Computed values

Within PBE+D3, a sheet of β-GaSe [P63/mmc] (4 layers) is found to have an ionization potential of 5.18 eV. When GaSe (P-6m2) is measured, the ionisation energy is 5.4 eV (ultraviolet photoemission in ultrahigh vacuum).